Crystal, Space group, System, experiment, Theory, B0 [GPa]
Mg7S4Se3, R3m, -, -, PET-MAD-S 1.6+D3(BJ) (machine-learned potential), 54
Cd2ZnSeTe2, P3m1, -, -, PET-OMAD-S (machine-learned potential), 45
Nb2Mo2O11, R-3m, -, -, SevenNet-l3i5+D3(BJ) (machine-learned potential), 43
CCd3Ga, Pm-3m, -, -, PET-OMat-S (machine-learned potential), 54
ordered MgZr0.5Ti0.5O3, P4/mmm, -, -, PBEsol, 179
Al3Ni, Pm-3m, -, -, SevenNet-0 (machine-learned potential), 104
BP, P-6m2, -, "BP (zinc blende, F-43m): bulk modulus 173 GPa (elastic measurements)", rev-vdW-DF2, 71
Ba2ZrSnO6, P4/mmm, -, -, SevenNet-l3i5 (machine-learned potential), 145
NbP, P63/mmc, starting prototype: NiAs, NbP (I41md): bulk modulus 207 GPa (synchrotron XRD in a diamond anvil cell), PBEsol, 199
zinc-blende CdSe, -, -, CdSe (P63mc): bulk modulus 53 GPa, r2SCAN, 52
In3AsSb2, P3m1, -, -, PET-OMAD-S (machine-learned potential), 45
zinc-blende MgO, -, -, "MgO (periclase, Fm-3m): bulk modulus 163 GPa (adiabatic)", PET-OMat-S (machine-learned potential), 113